DFT results

CuSnSb (F-43m), (110) surface, 6.9 Å film; TASK; electron affinity 3.98 eV
Ni₃CuAl₂ (P4/mmm, tetragonal); DFT-r2SCAN (remark: doubtful: the average over energy may be far from the value at the Fermi level itself, and can even change the other way); density of states within about 0.4 eV of the Fermi level 0.452 states/eV per atom
Zr4CoRu3Si4 (P-1); BEEF-vdW; density of states within about 0.4 eV of the Fermi level 0.548 states/eV per atom
SnTaO₃ (C2, monoclinic); MACE-MPA-0 (machine-learned potential); volume 17.7 Å³/atom [measured: SnTaO3 (Pm-3m): volume = 11.68 Å³/atom (diffraction)]
Hf₂TiNbSi₈ (Pm, monoclinic), V_Si× center (site 4 of 8), cell size N_atoms = 24; r2SCAN+SOC; density of states within about 0.4 eV of the Fermi level 0.285 states/eV per atom
Zr₂RuZn₃ (R-3m, rhombohedral), Zr_Ru× center, 24-atom supercell, referenced to the pure elements; DFT-r2SCAN; formation energy 1.12 eV
hexagonal LaBr₃ (P6₃/m, hexagonal), (0001) face, thickness t = 20.0 Å; DFT-HSE06; surface energy 0.27 J/m2
CoNiGe₂ (Pmn2₁, orthorhombic), (010) face, thickness t = 10.6 Å; AM05 (remark: doubtful: it includes the strain energy of another functional's geometry); surface energy 2.48 J/m2
WMoCr (P3m1, trigonal), V_W× center (14-fold site), cell size N_atoms = 36; optB88-vdW; density of states within about 0.4 eV of the Fermi level 0.739 states/eV per atom
SnSi₃C (C2/m, monoclinic); vdW-DF3-opt2; density of states within about 0.4 eV of the Fermi level 0.305 states/eV per atom
TiTa₆Nb₂ (P-3m1, trigonal), (10-10) face, thickness t = 8.0 Å; PET-OMAD-S (machine-learned potential); surface energy 2.54 J/m2
D019 Ti₃Al, Pb_Ti center, with 8.33% lead; DFT-r2SCAN; lattice constant c 4.649 Å; mean distance from the doped site to its 12 nearest neighbours 2.970 Å; change in volume per atom 2.859 %
GeSe₂ (I-42d, tetragonal), Mo_Ge center, substitution level 1/10; optB88-vdW (remark: doubtful: it includes the strain energy of another functional's geometry); substitution energy 0.65 eV
Ti2AlC MAX phase (P63/mmc); rVV10; density of states within about 0.4 eV of the Fermi level 0.420 states/eV per atom
V₃CrPt₄ (I4/mmm, tetragonal); DFT-PBEsol (remark: doubtful); calculated band gap 0.00 eV
TiTaAl (P6₃/mmc, hexagonal), (10-10) face, thickness t = 15.8 Å; HSE12; work function 3.96 eV
VCr4Al (F-43m), neutral V vacancy, 24-atom cell, from the pure elements; MS0; formation energy 4.79 eV
Sc₃Ir₂Cu (Cmmm, orthorhombic), (100) face, thickness t = 9.1 Å; DFT-HSE06; density of states within about 0.2 eV of the Fermi level 0.499 states/eV per atom
Zn₅SeTe₄ (I-4m2, tetragonal), (100) face, thickness t = 4.2 Å; HISS (remark: doubtful: it includes the strain energy of another functional's geometry); surface energy 0.26 J/m2
Nb₂CuCS₂ (P3m1, trigonal), (11-20) face, thickness t = 5.0 Å; DFT-PBEsol; work function 4.76 eV
Rh4PdGa5 (P4/mmm); DFT-PBEsol; elastic constant C33 238.6 GPa; elastic constant C44 65.64 GPa; Poisson's ratio (Hill average) 0.366; longitudinal speed of sound in a polycrystal 5.146 km/s; transverse speed of sound in a polycrystal 2.367 km/s; elastic Debye temperature 331.6 K
KGdS2 (R-3m); HISS; calculated band gap 3.33 eV [measured: KGdS2 (R-3m): band gap = 3.76 eV (doped, band edge in photoluminescence excitation)]
CoNiInSb (P2₁, monoclinic), (001) face, thickness t = 15.3 Å; DFT-PBEsol; work function 4.11 eV
Ti₂GaN, (11-20) slab, thickness ≈ 9 Å, indices referred to the ordered cell, Hf substituted for the outermost Ti; HSEsol; largest spin moment on one atom 0.086 μB